## ordered HfSnS₂.₅Se₁.₅ (P3m1, no. 156), I incorporated on the S sublattice (I_S) (site 4 of 5), 1 out of 15
rVV10 results
remark: doubtful
calculated largest energy gap near the Fermi level: 0.290 eV

## MgMnO₂ (C2/m, no. 12), neutral Mg vacancy (V_Mg), calculated in a cell of 32 atoms
HSE06 results
remark: doubtful
calculated largest energy gap near the Fermi level: 1.648 eV

## Mg₅CrSi₆O₁₈ (Ima2, no. 46), distant pair
HSE06 results
calculated largest energy gap near the Fermi level: 3.823 eV
calculated electronic gap between occupied and empty levels: 3.823 eV
net spin magnetic moment per cell: 8 μ_B
maximum local spin moment: 3.326 μ_B
E_int of the pair (< 0 for attraction): -0.023 eV

## Zr₃GeO₈ (I4̄2m, no. 121)
RS-DDH results
calculated largest energy gap near the Fermi level: 6.177 eV
calculated electronic gap between occupied and empty levels: 6.177 eV

## Br4 Cs2 I2 Pd1 (I4/mmm), neutral iodine antisite on the palladium site, 36-atom host supercell
GAM results
calculated largest energy gap near the Fermi level: 0.322 eV
calculated electronic gap between occupied and empty levels: 0.000 eV

## NaInTiF₆ (P312, no. 149), O incorporated on the F sublattice (O_F), 1 out of 18
HSE06 results
calculated largest energy gap near the Fermi level: 1.858 eV
calculated electronic gap between occupied and empty levels: 1.858 eV
net spin magnetic moment per cell: 1 μ_B
maximum local spin moment: 0.170 μ_B

## cubic perovskite strontium metasilicate, Se incorporated on the O sublattice (Se_O), 1 out of 24
N12-SX results
calculated largest energy gap near the Fermi level: 4.009 eV
calculated electronic gap between occupied and empty levels: 4.009 eV

## YScIn2N4 (P2/m)
r2SCAN results
calculated largest energy gap near the Fermi level: 2.188 eV
calculated electronic gap between occupied and empty levels: 2.188 eV

## SrHgAs₂O₇ (P1̄, no. 2), F incorporated on the O sublattice (F_O) (site 4 of 7), 1 out of 28
SOGGA results
calculated largest energy gap near the Fermi level: 1.377 eV
calculated electronic gap between occupied and empty levels: 0.000 eV

## KLaTi₂O₆ (C2/m, no. 12), neutral O vacancy (V_O) (2-fold site), calculated in a cell of 30 atoms
DD-r2SCANH results
calculated largest energy gap near the Fermi level: 3.934 eV
calculated electronic gap between occupied and empty levels: 2.679 eV

## Ca₂NbN₃ (Cmc2₁, no. 36), neutral H interstitial (Hᵢ), calculated in a cell of 36 atoms
DD-r2SCANH results
calculated largest energy gap near the Fermi level: 2.696 eV
calculated electronic gap between occupied and empty levels: 1.327 eV
net spin magnetic moment per cell: 1 μ_B
maximum local spin moment: 0.318 μ_B

## caesium iodate (Pmn2₁, no. 31)
HISS results
calculated largest energy gap near the Fermi level: 5.052 eV
calculated electronic gap between occupied and empty levels: 5.052 eV
observed: CsIO3 (R3m): band gap = 4.2 eV (powder)

## CsPbInCl6 (P312)
evGW0@r2SCAN results
calculated largest energy gap near the Fermi level: 6.480 eV
calculated electronic gap between occupied and empty levels: 6.480 eV

## In₂Ga₄As₅Sb (C2, no. 5), P incorporated on the As sublattice (P_As) (site 1 of 3), 1 out of 10
HSE06 results
calculated largest energy gap near the Fermi level: 0.820 eV
calculated electronic gap between occupied and empty levels: 0.820 eV

## AcCd₂BiO₆ (R3, no. 146), N incorporated on the O sublattice (N_O) (site 1 of 2), 1 out of 18
HSE06 results
remark: doubtful
calculated largest energy gap near the Fermi level: 1.785 eV

## barium metatantalate (P3̄1m, no. 162), Ru incorporated on the Ta sublattice (Ru_Ta), Ru doping level: 25%
r2SCANh results
calculated largest energy gap near the Fermi level: 2.214 eV
calculated electronic gap between occupied and empty levels: 2.214 eV
net spin magnetic moment per cell: 3 μ_B
maximum local spin moment: 2.160 μ_B
observed: undoped BaTa2O6 (orthorhombic): band gap = 4.1 eV

## rock-salt stannous telluride (Fm3̄m, no. 225)
HSE06 results
calculated largest energy gap near the Fermi level: 0.264 eV
calculated electronic gap between occupied and empty levels: 0.264 eV
observed: band gap = 0.3 eV (0 K)

## Li₄CuBr₅ (R3m, no. 160), Cl incorporated on the Br sublattice (Cl_Br) (site 3 of 5), 1 out of 15
HSE06 results
calculated largest energy gap near the Fermi level: 3.402 eV
calculated electronic gap between occupied and empty levels: 3.402 eV

## kesterite AZTS, Ge incorporated on the Sn sublattice (Ge_Sn), 1 out of 4
r2SCAN results
calculated largest energy gap near the Fermi level: 1.065 eV
calculated electronic gap between occupied and empty levels: 1.065 eV

## silver bismuth tungstate (I4̄, no. 82)
HSE06 results
calculated largest energy gap near the Fermi level: 3.881 eV
calculated electronic gap between occupied and empty levels: 3.881 eV

## TiFeTe (F4̄3m, no. 216), Cl incorporated on the Te sublattice (Cl_Te), 1 out of 16
HSE06 results
remark: doubtful
calculated largest energy gap near the Fermi level: 0.399 eV
calculated electronic gap between occupied and empty levels: 0.399 eV

## MgCd₂S₃ (Cm, no. 8)
HSE06 results
calculated largest energy gap near the Fermi level: 2.784 eV
calculated electronic gap between occupied and empty levels: 2.784 eV

## MgCd3SeTe3 (P3m1)
CAM-B3LYP results
calculated largest energy gap near the Fermi level: 3.781 eV
calculated electronic gap between occupied and empty levels: 3.781 eV

## germanium disulphide (Pc, no. 7), Te incorporated on the S sublattice (Te_S) (site 7 of 12), 1 out of 24
HSE06 results
calculated largest energy gap near the Fermi level: 2.967 eV
calculated electronic gap between occupied and empty levels: 2.967 eV
observed: undoped GeS2 (phase not stated): band gap = 3.4 eV